First-principles data

Calculations on Pd3In (P63/mmc) with r2SCAN+rVV10 yield a formation energy of -0.49 eV atom⁻¹. As measured, Pd3In (I4/mmm) has a formation enthalpy of -212.6 kJ/mol (powder, 320 K, liquid-tin solution calorimetry). Calculations on Ti4NbN4 (I4/m) with r²SCAN yield a formation energy of -1.72 eV atom⁻¹. With SevenNet-l3i5 (machine-learned potential), we obtain for Nb6Al7 (R-3m) a formation energy of -0.32 eV atom⁻¹. Calculations on Cr3Ge (Pm-3n) with r²SCAN yield a formation energy of 0.08 eV atom⁻¹. Calculations on ScAlGeSe (I-4m2) with optB88-vdW yield a formation energy of -0.71 eV atom⁻¹. With LDA, we obtain for MgCd2ZnTe4 (P-42m) (remark: doubtful: it includes the strain energy of another functional's geometry) a formation energy of -0.46 eV atom⁻¹. With PBEsol, we obtain for CdSbP (C2) a formation energy of 0.00 eV atom⁻¹. Calculations on Ti3In2Se6 (C2/m) with GAM (remark: doubtful: it includes the strain energy of another functional's geometry) yield a formation energy of -0.48 eV atom⁻¹. With rev-vdW-DF2, we obtain for InGaSSe2 (R3m) a formation energy of -0.59 eV atom⁻¹. Calculations on Zr5Te6 (P-3m1) with GAM (remark: doubtful: it includes the strain energy of another functional's geometry) yield a formation energy of -0.39 eV atom⁻¹. Calculations on Hf4Ir4Co4ZnIn3 (P-43m) with PET-OMat-S (machine-learned potential) yield a formation energy of -0.49 eV atom⁻¹. With PET-MAD-S 1.6 (machine-learned potential), we obtain for Mo2AsP2 (Cm) a formation energy of -0.46 eV atom⁻¹. With PBEsol, we obtain for CsBF4 (Pnma) a formation energy of -3.07 eV atom⁻¹. As measured, CsBF4 (Pnma) has a formation enthalpy of -1887.8 kJ/mol (298 K). Calculations on NdY3S6 (P2_1/m) with MACE-MPA-0+D3(BJ) (machine-learned potential) yield a formation energy of -2.25 eV atom⁻¹. Calculations on Ba8ZnGa2 (C2/m) with HSE06 (remark: doubtful: it includes the strain energy of another functional's geometry) yield a formation energy of -0.16 eV atom⁻¹. With r²SCAN, we obtain for VIr8 (I4/mmm) a formation energy of -0.22 eV atom⁻¹.